Q: What does MACE-MPA-0 (machine-learned potential) give for Mg₂HfSiO₆ [#146]?
A: The shear modulus (VRH average) is 87.66 GPa, the aggregate Young's modulus Y (VRH) is 219.7 GPa, the elastic stiffness c11 is 319.2 GPa, the elastic stiffness c12 is 116.8 GPa, the elastic stiffness c13 is 63.50 GPa and the elastic stiffness c33 is 236.1 GPa.

Task: estimate the SevenNet-0 (machine-learned potential) result for WC-type MoP.
Answer: shear modulus (VRH average) 69.63 GPa, aggregate Young's modulus Y (VRH) 190.0 GPa, elastic stiffness c11 268.4 GPa, elastic stiffness c12 174.1 GPa, elastic stiffness c13 222.1 GPa and elastic stiffness c33 441.0 GPa

Task: estimate the PBEsol result for In2NP [P-4m2].
Answer: shear modulus (VRH average) 35.34 GPa, aggregate Young's modulus Y (VRH) 93.91 GPa, elastic stiffness c11 151.8 GPa, elastic stiffness c12 49.83 GPa, elastic stiffness c13 75.52 GPa and elastic stiffness c33 116.8 GPa

Task: estimate the GFN1-xTB (tight binding) result for rock-salt AlAs [Fm-3m].
Answer: shear modulus (VRH average) 37.27 GPa, aggregate Young's modulus Y (VRH) 98.36 GPa, energy relative to the Pa3̄ phase -105.5 meV/atom, Poisson's ratio (Hill) 0.320, polycrystalline longitudinal sound velocity 5.245 km s⁻¹ and speed of sound (shear waves, polycrystal) 2.701 km s⁻¹
As measured, AlAs (F-43m) has a shear modulus of 44 GPa, a Young's modulus of 116 GPa and a longitudinal speed of sound of 5.7 km/s (approximate, derived from GaAs/AlAs superlattice line frequencies with elastic model, along growth axis, Raman folded acoustic phonons). As measured, AlAs (zincblende, F-43m) has a Poisson's ratio of 0.26.

Q: What does PBE+D3(BJ) give for TiSSe [#156] (on the lattice of ZrSSe)?
A: The shear modulus (VRH average) is 16.37 GPa, the aggregate Young's modulus Y (VRH) is 35.35 GPa, the elastic stiffness c11 is 73.79 GPa, the elastic stiffness c12 is 9.93 GPa and the elastic stiffness c13 is -1.65 GPa.

Task: estimate the PET-MAD-S 1.6 (machine-learned potential) result for Cs [#229].
Answer: shear modulus (VRH average) 1.18 GPa, aggregate Young's modulus Y (VRH) 2.90 GPa, elastic stiffness c11 4.62 GPa, elastic stiffness c12 0.37 GPa, elastic stiffness c44 0.78 GPa and Poisson's ratio (Hill) 0.229
Measurements on it find a shear modulus of 0.64 GPa, a Young's modulus of 1.69 GPa (bcc), a C11 of 2.47 GPa (bcc, single crystal, 78 K), a C12 of 2.06 GPa (cubic, single crystal, 78 K), a C44 of 1.48 GPa (bcc, single crystal, 78 K) and a Poisson's ratio of 0.295.

Task: estimate the PET-OMat-S (machine-learned potential) result for CuRu [#221] (on the lattice of TiRu).
Answer: shear modulus (VRH average) 33.60 GPa, aggregate Young's modulus Y (VRH) 90.79 GPa, elastic stiffness c11 104.6 GPa, elastic stiffness c12 100.1 GPa, elastic stiffness c44 101.6 GPa and Poisson's ratio (Hill) 0.351

Task: estimate the r2SCAN result for antifluorite Mg₂Sn.
Answer: shear modulus (VRH average) 35.41 GPa, aggregate Young's modulus Y (VRH) 84.69 GPa, elastic stiffness c11 87.11 GPa, elastic stiffness c12 26.10 GPa, elastic stiffness c44 39.11 GPa and Poisson's ratio (Hill) 0.196
In experiments on it, the shear modulus is 34.2 GPa (single crystal, isotropic average of measured single-crystal elastic constants), the C11 is 82.4 GPa, the C12 is 20.8 GPa (300 K) and the C44 is 36.6 GPa (sound velocities).